Simulation summary

| Crystal | Space group | Case | Functional | Result | observed |
|---|---|---|---|---|---|
| cubic aluminum nitride | Fm-3m, #225 | (001) plane strained biaxially by -1.2% | WC | calculated direct gap E_g,dir 5.745 eV | AlN (F-43m): smallest direct gap = 5.93 eV (film, spectroscopic ellipsometry) |
| tetragonal Ga2La4N | I4/mmm, #139 | - | DFT-r2SCAN | calculated band gap 0.00 eV | - |